Mn2PbF6 in P-31m, No. 162, spins ferromagnetic by DFT (PBEsol) → largest local spin magnetic moment μ_spin 4.540 Bohr magnetons
Hg2Zn3MgTe6 in C2, No. 5, -0.8% biaxial strain in the (001) plane by revM11 → theoretical minimum direct band gap 5.555 eV
Pb3Zn4Se7 in Cm by hybrid DFT (HSE06) → theoretical electronic band gap 1.63 eV
Hf2SrBaO6 in P4/mmm, No. 123 by DFT (r2SCAN) → theoretical minimum direct band gap 4.526 eV
Cd5Cu in Cmmm by SevenNet-0 (machine-learned potential) → cell volume per atom 20.1 Å3/atom
C22H19NOSe in P1, No. 1, at 3 GPa by r2SCAN+D3(BJ) → distance from O to its farthest first-shell neighbor 1.224 Å, volumetric strain -13.93 %
PtTi3 in Cmcm, No. 63 by DFT (PBEsol) → formation energy from the elements -0.47 eV per atom
MgGaF5 in C2/c by MACE-MPA-0 (machine-learned potential) → cell volume per atom 12.5 Å3/atom
ordered Hf0.2Ti0.8C in R-3m, No. 166 by DFT (r2SCAN) → cell volume per atom 10.6 Å3/atom
TiAg2Al in Fm-3m by HSEsol → lowest optical phonon frequency at Γ (imaginary shown as negative) 117.4 cm-1
Nb2Ir2GaBi in I-42d, on the lattice of Nb2Co2GaBi by DFT (PBEsol) → hole effective mass (harmonic mean over directions) 0.380 m0, Hill-averaged shear modulus G_H 81.55 GPa, VRH-averaged elastic modulus E 226.1 GPa, C11 426.4 GPa, C12 283.0 GPa
SnCs2Cl6 in I4/mmm, No. 139, started as P21/c by PET-MAD-S 1.6 (machine-learned potential) → total energy with respect to the Fm-3m structure 0.02 meV per atom
Zr3CN2 in P-3m1, No. 164 by DFT-LDA (remark: doubtful: it includes the strain energy of another functional's geometry) → E − E(P-6m2 ordering) -0.391 meV per atom
NiIrLaCa in Amm2, No. 38 by PET-OMat-S (machine-learned potential) → formation energy from the elements -0.41 eV per atom
Zn4Hg3Te7 in R3m, No. 160 by hybrid DFT (HSE06) → theoretical minimum direct band gap 0.755 eV
Zr2CaSrO6 in P4/mmm, No. 123 by DFT (PBEsol) → conduction-band effective mass 0.49 m0
Zn3MgSeTe3 in R3m, No. 160, on the lattice of MgCd3SeTe3 by DFT (PBEsol) → elastic Debye temperature θ_D 212.4 K
ZrSrTeO6 in P312, No. 149 by TPSS → formation energy from the elements -2.39 eV per atom
Co3Mo2Si4 in Imm2, No. 44, +1.2% biaxial strain in the (001) plane by DFT (r2SCAN) → lattice parameter along the a axis 3.893 Å, b-axis lattice constant 11.73 Å, lattice parameter c 5.413 Å, mass per unit volume 6.465 g/cm^3, mean nearest-neighbor separation 2.354 Å, min. Mo–1NN distance 2.366 Å
GaB3N2P2, sheet by DFT-LDA (remark: doubtful) → EA 3.85 eV
PtTi2Zr in Ama2, No. 40 by r2SCAN+rVV10 → cell volume per atom 17.2 Å3/atom
Al3Ga4Sb4As3 in Imm2, No. 44 by DFT (r2SCAN) → incompressibility 61 GPa
Pt2BaP in I4_1/amd, No. 141, +3% biaxial strain in the (110) plane by PET-OMat-S (machine-learned potential) → elastic strain energy 12.86 meV per atom, avg. in-plane stress (+ = tension) 2.618 GPa
Ag2SiS3 in Cmc21 by PET-MAD-S 1.6 (machine-learned potential) → cell volume per atom 21.3 Å3/atom
Al2Ga2ZnMgO8 in Imm2, No. 44, -0.5% biaxial strain in the (001) plane by DFT (r2SCAN) (remark: doubtful) → hole effective mass (harmonic mean over directions) 3.198 m0
C10H8Cl2F2N2Pt in P-1, at 0.5 GPa by rVV10 → conduction-band effective mass 1.91 m0
Mn3Si in Pm-3n, No. 223, no spin by DFT (PBEsol) → cell volume per atom 10.7 Å3/atom [lab value: Mn3Si (Fm-3m): volume 11.67 Å³/atom (diffraction)]
Ni2In3 in P-3m1, +2.4% uniaxial strain along [0001] by SG4 → cell volume per atom 17.6 Å3/atom [lab value: unstrained Ni2In3 (P-3m1): volume 17.65 Å³/atom (diffraction)]
GaAuO2 in P6_3/mmc, No. 194 by DFT (r2SCAN) (remark: without LO-TO splitting) → highest optical phonon frequency at Γ 711 cm-1
PtRh2Zr3 in P4/mmm, No. 123 by PET-OMAD-S (machine-learned potential) → lowest optical phonon frequency at Γ (imaginary shown as negative) 43.31 cm-1
Mg3In2P4 in C2/c, at 6 GPa by vdW-DF3-opt1 → conduction-band effective mass 0.35 m0
Zn2PbO3 in Immm, No. 71 by hybrid DFT (HSE06) → lattice parameter along the a axis 3.373 Å, b-axis lattice constant 4.260 Å, lattice parameter c 10.55 Å, mass per unit volume 8.455 g/cm^3, mean nearest-neighbor separation 2.127 Å, min. Zn–1NN distance 1.986 Å